Computed values

| Formula | Symmetry | System | Method | Average volume per atom [A^3/atom] | experiment |
|---|---|---|---|---|---|
| HfO₂ | P4₂/nmc | at 4 GPa | PET-OMAD-S+D3(BJ) (machine-learned potential) | 10.5 | HfO2 (P21/c) at ambient pressure: volume = 11.53 Å³/atom (diffraction) |
| ScInN₂ | P4/mmm | at 4.5 GPa | SevenNet-0 (machine-learned potential) | 12.0 | - |
| Heusler YAu₂In | - | - | LDA | 19.8 | volume = 20.47 Å³/atom (diffraction) |
| TaNb3P4 | C2 | - | r2SCAN+D3(BJ)-ATM | 15.8 | - |
| NbMo2Se4 | C2/m | +3% uniaxial strain along [001] | PBE | 19.6 | - |
| VTaGe₄ | Pmc2₁ | under uniaxial strain of +1% in the [001] direction | r2SCAN | 16.1 | - |
| CsKCl₂ | R3̄m | - | SevenNet-0+D3(BJ) (machine-learned potential) | 36.3 | - |
| InGa₂As₂Sb | Imm2 | - | r2SCAN | 26.5 | - |
| SnGe₂Si₂ | Cm | biaxially strained by +1.5% in the (001) plane | SevenNet-0 (machine-learned potential) | 24.7 | - |
| ErHo₂Mn₄Sn₄ | Immm | - | PBE | 21.6 | - |
| BaSrHfSnO₆ | P4₂/m | - | r2SCAN | 13.9 | - |
| Cd₄SeTe₃ | R3m | at 2 GPa | PBEsol | 31.5 | - |
| SnSi | Pmma | biaxially strained by -2% in the (010) plane | MACE-MPA-0 (machine-learned potential) | 26.6 | - |
| La₂CoTiS₆ | P4/mmm | - | PBEsol | 18.8 | - |
| AlN | P6₃/mmc | - | PBEsol | 8.5 | AlN (P63mc): volume = 10.43 Å³/atom (diffraction) |
| Al7As4Sb3 | R3m | -4.5% biaxial strain in the (0001) plane | MACE-MPA-0+D3(BJ) (machine-learned potential) | 23.7 | - |
| SnO₂ | P6₂22 | at 4 GPa | r2SCAN | 21.0 | SnO2 (P42/mnm) at ambient pressure: volume = 11.97 Å³/atom (diffraction) |
| NaGaP2S7 | C2 | - | PET-OMat-S (machine-learned potential) | 25.4 | - |
| Cu₂FeSnS₄ | Fmm2 | - | PBEsol | 19.0 | Cu2FeSnS4 (P-42m): volume = 19.84 Å³/atom (diffraction) |
| MnFeTe₂ | P3̄m1 | biaxially strained by +0.5% in the (0001) plane | MACE-MPA-0 (machine-learned potential) | 20.9 | - |
| TiCo2Al | P4/mmm | - | EAM (force field) | 13.9 | - |
| CdZnSSe | Amm2 | - | rev-vdW-DF2 | 20.8 | - |
| PtCu₄ | R3̄m | - | SevenNet-l3i5 (machine-learned potential) | 13.0 | - |
| Sn₂SiGe₃ | P3m1 | - | PBEsol | 26.1 | - |